formula; space group; system; theory; formation energy from the elements [eV atom⁻¹]; measured
CsMn2SbBr2; P222; -; DFT (r2SCAN); -1.02; -
Ni2HfO5; Pbam; -; r2SCAN+U; -2.01; -
monoclinic MgSb5; C2/m, monoclinic; -; r2SCAN+rVV10; -0.01; -
Ti2RhCu2Ge2Si2; P212121; no spin; DFT (r2SCAN); -0.41; -
orthorhombic LaSbTe3; Pnma, orthorhombic; -; r2SCAN+rVV10; -0.95; -
Cs2Cu3AuF11; P1; -; r2SCAN+U; -2.04; -
Ca3MgSe4; Pm-3m; -; r2SCAN+rVV10; -2.08; -
tetragonal InTa2N2; I4/mmm, tetragonal; -; DFT (r2SCAN); -0.70; -
tetragonal Li2NiPt6Ga3; I4/mmm, tetragonal; -; DFT-PBEsol; -0.64; -
monoclinic ordered AgAlTe1.5S0.5; C2, monoclinic; -; r2SCAN+rVV10; -0.50; -
tetragonal Sc5Pd2Sb; I4/mcm, tetragonal; -; DFT-PBEsol; -0.76; -
orthorhombic Co5Si3; Cmmm, orthorhombic; -; DFT (r2SCAN); -0.34; -
triclinic PtRh2Se5; P-1, triclinic; -; r2SCAN+rVV10; -0.46; -
Mn2O2(BO3); Cmcm; -; hybrid DFT (HSE06); -1.84; -
monoclinic Ba3Ni3As4; P2/m, monoclinic; -; DFT (r2SCAN); -0.79; -
hexagonal Ni16OS15; P-6m2, hexagonal; -; DFT (r2SCAN); -0.49; -
monoclinic K4Ag4BrF15; Cm, monoclinic; -; DFT (r2SCAN); -1.85; -
orthorhombic CaGaSb2; Pmc21, orthorhombic; -; DFT (r2SCAN); -0.63; -
tetragonal ordered In0.4Ga0.6N; P42/mmc, tetragonal; -; DFT (r2SCAN); -0.16; -
Ca2MnNbO6; P1; -; DFT (r2SCAN); -2.96; -
tetragonal FeGa2Al; P-421m, tetragonal; -; DFT (r2SCAN); -0.15; -
MgTi3O4; R-3; -; r2SCAN+U; -2.65; -
rhombohedral HfSnO3; R-3, rhombohedral; -; r2SCAN+rVV10; -2.75; -
monoclinic ordered Bi2Te0.5S2.5; P21/m, monoclinic; -; DFT (r2SCAN); -0.40; -
triclinic YRhWO6; P-1, triclinic; -; DFT (r2SCAN); -2.31; -
triclinic LaCo2AlO5; P1, triclinic; -; r2SCAN+U; -2.53; -
monoclinic Ga5C4; P2/m, monoclinic; -; DFT (r2SCAN); 0.08; -
hexagonal HfTaFe6; P-6m2, hexagonal; -; DFT (r2SCAN); -0.06; -
AgTaS3; P-1; -; DFT (r2SCAN); -0.81; -
Ti2Pb; P63/mmc; -; DFT (r2SCAN); -0.12; -
monoclinic HfRuTe4; P21/m, monoclinic; -; r2SCAN+rVV10; -0.56; -
orthorhombic FeB (iron monoboride); Cmcm, orthorhombic; -; DFT-PBEsol; -0.44; FeB (Pnma): formation enthalpy = -71.2 kJ/mol (powder, 298 K)